DFT results

At the HSE06 level, tetragonal Ga4CoSc5(110) surface (P4/mmm) (film thickness 6.8 Å) shows a calculated bandgap of 0.00 eV.
At the r2SCAN level, the (100) surface of W2Pt4Ni3 (C2/m) (8.1 Å film) shows a surface energy γ of 3.06 J/m².
According to r2SCAN, CdSiSb2 (I-42d) has an enthalpy of formation of 0.01 eV per atom.
According to HSE06, orthorhombic cesium tetrabromogallate(100) surface (Pnma) (film thickness 12.2 Å) has a calculated bandgap of 4.87 eV.
According to WC, neutral O_i in trigonal Co2PbF6 (P-31m) (cell size N_atoms = 27) has a total magnetic moment per cell of 20 Bohr magnetons and a largest on-site spin moment of 2.862 Bohr magnetons.
According to PBEsol, RbKPdBr4 (Pmmm) has a calculated largest energy gap near the Fermi level of 1.483 eV and a calculated HOMO-LUMO energy gap ΔEHL of 1.255 eV.
At the BLYP level, hexagonal LaH3O3(0001) surface (film thickness 3.8 Å) shows a calculated bandgap of 4.81 eV.
At the HSE06 level, neutral Vac_Ti in tetragonal Mo6NbTi (P4/mmm) (32-site supercell, all Δμ = 0 relative to the elemental phases) (remark: doubtful: it includes the strain energy of another functional's geometry) shows an energy of formation of 4.55 eV.
At the rVV10 level, a two-dimensional structure of monoclinic TlCaI3 (P21/m) (thickness of 4 layers) shows a cleaving energy of 0.29 J/m².
At the r2SCAN level, neutral Vac_Hf in cubic HfGe (Fm-3m) (in the germanium-rich limit, using a cell of 32 atoms) shows an energy of formation of 2.77 eV.
At the AM05 level, orthorhombic AgMo6(001) surface (Fmmm) (film thickness 15.8 Å) shows a calculated bandgap of 0.00 eV.
At the B3LYP level, tetragonal lead titanium oxide (P4mm) (remark: doubtful: it relaxed to a cell whose proportions differ from the given one's by over 8%) shows a calculated largest energy gap near the Fermi level of 3.767 eV and a calculated HOMO-LUMO energy gap ΔEHL of 3.767 eV.
At the r2SCAN+rVV10 level, triclinic Pt2MoSe2S3Te (P1) shows an atomic volume of 21.9 Å³/atom.
According to MS-PBEl, As substituting for Co in Co2AlSi2 (P-3m1) (8.33% As) has a DOS near EF (about ±0.4 eV) of 0.276 states/eV per atom.
In experiments on InP (P63mc), the band gap is 1.42 eV (nanostructure, 300 K, photoluminescence). At the DD-PBE0 level, wurtzite indium(III) phosphide shows a calculated largest energy gap near the Fermi level of 1.220 eV and a calculated HOMO-LUMO energy gap ΔEHL of 1.220 eV.
According to PBEsol, Sb_S (site 2 of 3) in wurtzite-stannite Cu2MgSiS4 (1/16 substitution) (remark: doubtful: the moment doesn't fit the electron count, so bands are partly filled on this k-mesh) has a total magnetic moment per cell of 0.731 Bohr magnetons and a largest on-site spin moment of 0.118 Bohr magnetons.
According to r2SCAN+D3(BJ), Sb substituting for Se (site 8 of 10) in Ta2Nb2MoSe10 (Cm) (1 in 30) has an a-axis length of 5.916 angstrom, a cell length b of 3.417 angstrom, a c of 32.34 angstrom, an average distance from the impurity site to the 3 nearest atoms of 2.910 angstrom and a relative variation of the volume per atom of 0.246 %.
According to BEEF-vdW, SrIn8 (I4/mmm) has a DOS near EF (about ±0.2 eV) of 0.443 states/eV per atom.
At the PBEsol level, neutral Vac_Ag (4-fold site) in triclinic Ag3As2O8 (P-1) (26-site supercell, all Δμ = 0 relative to the elemental phases) shows an energy of formation of 1.68 eV.
According to vdW-DF3-opt1, Br_I in tetragonal cuprous mercuric iodide (P-42m) (1/16 substitution) (remark: doubtful: it includes the strain energy of another functional's geometry) has a substitution energy E_sub of -0.12 eV.
According to r2SCAN+rVV10, Bi_Zr in monoclinic ordered Zr0.5Ti0.5Se2 (P2/m) (1/4 substitution) (remark: doubtful: it includes the strain energy of another functional's geometry) has a substitution energy E_sub of 4.35 eV.
According to HSE06, Al_In (4-fold site) in tetragonal In5S8 (I-4m2) (1/10 substitution) has a substitution energy E_sub of -0.92 eV.
At the LDA level, neutral Zn_Ca in trigonal Zn6Ca2Si3 (P31m) (33-site supercell, all Δμ = 0 relative to the elemental phases) (remark: doubtful: it includes the strain energy of another functional's geometry) shows an energy of formation of 3.58 eV.
At the PET-MAD-S 1.6 (machine-learned potential) level, Zr_Hf in cubic Co7Hf4Ge6 (Im-3m) (1/8 substitution) shows a substitution energy E_sub of -0.13 eV.